When a freestanding sheet of SnTiS$_4$ is calculated with optB88-vdW (remark: doubtful: it includes the strain energy of another functional's geometry), the heat of formation is -0.9 eV/atom.
Experiment gives LiTaO3 (R3c) a formation enthalpy of -1416 kJ/mol (rhombohedral, powder, 298 K, oxide melt solution calorimetry with thermochemical cycle). When ferroelectric LiTaO3 (R3c) is calculated with PBE (remark: doubtful: it includes the strain energy of another functional's geometry), the heat of formation is -2.7 eV/atom.
We ran PET-OMat-S (machine-learned potential) on tetragonal Sn$_2$CdMgP$_4$ (I$\bar{4}$) and found that its heat of formation is -0.2 eV/atom.
We ran SevenNet-l3i5 (machine-learned potential) on GeZnSi2O6 (R3) (remark: doubtful: it relaxed to a cell whose proportions differ from the given one's by over 8%) and found that its heat of formation is -2.1 eV/atom.
We ran SevenNet-0 (machine-learned potential) on tetragonal SnBaO$_2$S (P4/mmm) and found that its heat of formation is -1.6 eV/atom.
We ran PBE on orthorhombic VTiW$_2$O$_8$ (Immm) (remark: not the ground state) and found that its heat of formation is -2.3 eV/atom.
When tetragonal HfAl$_2$MgO$_6$ (P4/mmm) is calculated with MACE-MPA-0+D3(BJ) (machine-learned potential), the heat of formation is -2.9 eV/atom.
When tetragonal SnNbSr$_2$O$_6$ (P4/mmm) is calculated with PBEsol, the heat of formation is -2.6 eV/atom.